DFT results

- VCl3, sheet: DFT-HSE06 net spin moment 0.50 Bohr magnetons per atom
- MoSSe [P-3m1], sheet, 2 layers: PBE0@PBE calculated minimum direct energy gap 2.814 eV
- PtCoAl(100) [I4mm], 6.9 Å film: DFT-PBEsol ⟨d_NN⟩ 2.405 Å, height difference between the highest and lowest nuclei in the film 6.022 Å, smallest interatomic separation 2.215 Å
- Cd5S4Te [R3m]: Stillinger-Weber (force field) lowest zone-center optical phonon frequency (negative if imaginary) 43.06 cm-1
- ZrV2Si6 [C222]: DFT-PBEsol DOS within ~0.4 eV of E_F 0.351 states/eV per atom
- In3GaSe3S [Cm], sheet, 2 layers: r²SCAN+D3(BJ) harmonic mean of the directional hole effective masses 2.771 m₀
- hexagonal YPdAl [P-62m]: DFT-r2SCAN mass per unit volume 6.183 g/cm³, ⟨d_NN⟩ 2.769 Å, cell parameter a 7.327 Å, unit-cell parameter c 3.853 Å, mean Pd–neighbor distance (6 nearest neighbors) 2.794 Å [experiment: a = 7.22, c = 3.943 Å (300 K, X-ray powder diffraction)]
- HfTiO4 (hafnium titanate) [I41md]: DFT-PBEsol atomic volume 11.5 Å3/atom
- CrSn2(0001) [P6422], 5.0 Å film: DFT-PBEsol work function 4.17 eV
- K4ZnP2 [R-3m], neutral zinc vacancy defect (VZn), 28-atom cell: DFT-PBE calculated widest band gap in the vicinity of the Fermi level 0.496 eV, calculated HOMO-LUMO gap 0.000 eV
- Mn2CoZnF8 [P2/m]: PBE+U max. atomic spin moment m_s 4.709 μB
- GaIn3PAs3 [Amm2], neutral As interstitial, 32-atom cell: DFT (LDA) (remark: doubtful) total spin magnetic moment of the cell 0.220 μB, max. atomic spin moment m_s 0.036 μB
- K2RhF6 (potassium hexafluororhodate(IV)), (10-10) film, about 10 Å thick, with Rb for the outermost K: DFT-r2SCAN net spin moment 0.11 Bohr magnetons per atom
- WMoN2 [Cmce], neutral nitrogen vacancy defect (VN) (next to 4 Mo and 2 W), 32-atom cell, from the pure elements: DFT-PBE E_f 1.60 eV
- Bi2RuScO6 [R3], tin replacing bismuth (SnBi) (site 1 of 2), 1 in 6: DFT-PBEsol substitution energy E_sub -0.25 eV
- HfO2 [P42/nmc], (100) surface, 5.3 Å film: PBE0@PBE E_vac − E_CBM 1.16 eV [experiment: HfO2 (phase not stated): electron affinity = 2.5 eV]
- WSiC2 [R3m], neutral carbon vacancy defect (VC) (3-fold site), 28-atom cell, from the pure elements: revPBE (remark: doubtful: it includes the strain energy of another functional's geometry) E_f 1.21 eV
- Al4GeO8(001) [C2/m], 15.2 Å film: rigid-ion Morse (force field) surface energy σ 2.41 J/m2
- LaRuSi3 [I4mm], (100) surface, 8.5 Å film: DFT-PBE work function 3.97 eV
- Mg2TiSn3O10 [Cm]: DFT-PBE electron effective mass m* 0.48 m₀
- hcp iridium(0001) [P63/mmc], 15.6 Å film: DFT-r2SCAN (remark: doubtful: it includes the strain energy of another functional's geometry) surface energy σ 2.34 J/m2
- Ta3Al5 [P4/mmm], gallium replacing aluminum (GaAl) (next to 8 Al and 4 Ta), 1 in 20: DFT-PBEsol substitution energy E_sub 0.05 eV
- Cu2Al3 [P-3m1], neutral Al-on-Cu antisite, 30-atom cell, Al-rich: DFT-PBE E_f 1.25 eV
- AgCuIn2S4 [I-4]: DFT-PBE cell parameter a 5.722 Å, unit-cell parameter c 11.46 Å